Formula & Symmetry & Case & experimental value & Theory & Remark & Result \\
\hline
lithium hexachloroiridate(IV) & R-3, No. 148 & point defect S_Cl, 16.7% S doping & - & MS1 & - & electronic density of states near the Fermi level (within about 0.4 eV) 0.057 states/eV per atom; near-E$_F$ spin polarization -43.07 %; net spin magnetisation per cell 2 μB; maximum site-projected spin moment 0.695 μB \\
Ca2Pt2In & C2/c & Ni substituting for Pt, 8.33% Ni & - & PBEsol & - & electronic density of states near the Fermi level (within about 0.4 eV) 0.404 states/eV per atom \\
Sn3Ge5Si4 & Pm & B substituting for Si (next to 3 Ge and 1 Si), 6.25% B & - & SG4 & - & electronic density of states near the Fermi level (within about 0.4 eV) 0.110 states/eV per atom \\
Y3Co2Al9 & Immm & neutral Al vacancy (10-fold site), 28-atom cell & - & rev-vdW-DF2 & - & electronic density of states near the Fermi level (within about 0.4 eV) 0.510 states/eV per atom \\
MgCuSb & Pnma & Sb-site Bi ($\mathrm{Bi_{Sb}}$), sublattice concentration 1/16 & - & r2SCAN & - & electronic density of states near the Fermi level (within about 0.4 eV) 0.115 states/eV per atom \\
Rh3AuZn4 & Pmmm & - & - & PBEsol & - & electronic density of states near the Fermi level (within about 0.4 eV) 0.364 states/eV per atom \\
Ti$_3$TaCo$_4$Si$_4$ & Pmm2 & - & - & HISS & - & electronic density of states near the Fermi level (within about 0.4 eV) 0.411 states/eV per atom \\
Mg$_2$La$_3$In & C2/m & In-site Tl ($\mathrm{Tl_{In}}$), sublattice concentration 1/4 & - & r²SCAN+SOC & - & electronic density of states near the Fermi level (within about 0.4 eV) 0.922 states/eV per atom \\
Na$_2$PdNiO$_4$ & P2/m & Pd-site Cu ($\mathrm{Cu_{Pd}}$), 16.7% Cu doping & - & HSE06 & - & electronic density of states near the Fermi level (within about 0.4 eV) 0.016 states/eV per atom; net spin magnetisation per cell 13 μB; maximum site-projected spin moment 1.727 μB \\
L12 TiRh$_3$ & - & Rh-site Zn ($\mathrm{Zn_{Rh}}$), sublattice concentration 1/24 & - & PBEsol & - & electronic density of states near the Fermi level (within about 0.4 eV) 0.856 states/eV per atom \\
Ta$_3$B$_2$ & P4/mbm & - & - & BEEF-vdW & - & electronic density of states near the Fermi level (within about 0.4 eV) 0.295 states/eV per atom \\
Sn2Si4C3Ge3 & P1 & neutral Sn-on-Ge antisite (next to 3 Si and 1 Sn), 24-atom cell & - & r²SCAN+SOC & - & electronic density of states near the Fermi level (within about 0.4 eV) 0.184 states/eV per atom \\
MgLa2Zn3In4 & C222 & Ag substituting for In (site 2 of 3), 1 in 12 & - & PBEsol & - & electronic density of states near the Fermi level (within about 0.4 eV) 0.385 states/eV per atom \\
AgCu$_6$In & P-6m2 & neutral missing Cu atom ($\mathrm{v_{Cu}}$) (site 2 of 2), 24-atom supercell & - & HISS & - & electronic density of states near the Fermi level (within about 0.4 eV) 0.208 states/eV per atom \\
Co2FeAl & Fm-3m & - & CoFe0.5Al0.5 (Pm-3m): ordered moment 2.68 μB (film, 10 nm, for Fe, 300 K, XMCD sum rules) & r²SCAN+rVV10 & - & electronic density of states near the Fermi level (within about 0.4 eV) 0.365 states/eV per atom; near-E$_F$ spin polarization 0.05 %; maximum site-projected spin moment 2.940 μB \\
VRuPtNi & Pmmm & vanadium-site Nb ($\mathrm{Nb_{V}}$), sublattice concentration 1/8 & - & r²SCAN+SOC & - & electronic density of states near the Fermi level (within about 0.4 eV) 0.870 states/eV per atom \\
BaPdP & P213 & S substituting for P, 1 in 16 & - & r²SCAN+D3(BJ)+SOC & - & electronic density of states near the Fermi level (within about 0.4 eV) 0.412 states/eV per atom \\
Ti$_2$NbRu$_6$Al$_3$ & C2/m & neutral Ti on the Ru site ($\mathrm{Ti_{Ru}}$) (next to 4 Al, 1 Nb and 3 Ti), 24-atom supercell & - & HSE12s & - & electronic density of states near the Fermi level (within about 0.4 eV) 0.374 states/eV per atom \\
Co5GaC2 & Immm & - & - & HSE06 & not the ground state & electronic density of states near the Fermi level (within about 0.4 eV) 0.216 states/eV per atom; near-E$_F$ spin polarization 51.04 %; maximum site-projected spin moment 2.137 μB \\
Sr$_4$SbP$_2$ & I-42d & neutral Xe interstitial ($\mathrm{Xe_{i}}$), 28-atom supercell & - & PBEsol & doubtful: the cells may differ in a second way, such as a distortion that only some of them made, so their differences needn't come from the stated change & electronic density of states near the Fermi level (within about 0.4 eV) 0.034 states/eV per atom \\
Nb$_4$VGe$_3$ & I4/mcm & - & - & HSE06 & - & electronic density of states near the Fermi level (within about 0.4 eV) 0.419 states/eV per atom \\
La$_2$Pt$_4$Zn$_3$Al & P-4m2 & neutral missing Zn atom ($\mathrm{v_{Zn}}$) (5-fold site), 30-atom supercell & - & PBEsol & - & electronic density of states near the Fermi level (within about 0.4 eV) 0.530 states/eV per atom \\
Ca$_2$In$_8$Ga & Cmmm & - & - & LDA & - & electronic density of states near the Fermi level (within about 0.4 eV) 0.467 states/eV per atom \\
Hf$_5$Zr$_2$N$_7$ & I4/mmm & - & - & PBEsol & - & electronic density of states near the Fermi level (within about 0.4 eV) 0.301 states/eV per atom \\
Ti$_5$NbAl$_2$C$_4$ & P3m1 & neutral missing Nb atom ($\mathrm{v_{Nb}}$), 48-atom supercell & - & r²SCAN+SOC & - & electronic density of states near the Fermi level (within about 0.4 eV) 0.334 states/eV per atom \\
NbVB & I4/mmm & neutral missing B atom ($\mathrm{Va_{B}}$), 30-atom supercell & - & r²SCAN+SOC & - & electronic density of states near the Fermi level (within about 0.4 eV) 0.495 states/eV per atom \\
HfPd & Cmcm & Pd-site Pt ($\mathrm{Pt_{Pd}}$), sublattice concentration 1/12 & - & AM05 & - & electronic density of states near the Fermi level (within about 0.4 eV) 0.693 states/eV per atom \\
LaRu2Zn2C & P4/mmm & - & - & AM05 & - & electronic density of states near the Fermi level (within about 0.4 eV) 0.483 states/eV per atom \\
Sr2Sc2Bi2S & I4/mmm & neutral Sr-on-Bi antisite, 35-atom cell & - & r²SCAN+SOC & - & electronic density of states near the Fermi level (within about 0.4 eV) 0.929 states/eV per atom \\
Ta3Nb2TiC6 & P1 & neutral Nb vacancy (site 1 of 2), 24-atom cell & - & r²SCAN+SOC & - & electronic density of states near the Fermi level (within about 0.4 eV) 0.256 states/eV per atom \\
MnGaGe & P4/nmm & - & ordered moment 1.66 μB (Cu2Sb type, for Mn, M(I) site) & AM05 & - & electronic density of states near the Fermi level (within about 0.4 eV) 0.604 states/eV per atom; near-E$_F$ spin polarization -2.98 %; maximum site-projected spin moment 2.353 μB \\
Ti4CrN5 & R-3m & - & - & LDA & - & electronic density of states near the Fermi level (within about 0.4 eV) 0.508 states/eV per atom; near-E$_F$ spin polarization 11.44 %; maximum site-projected spin moment 2.094 μB \\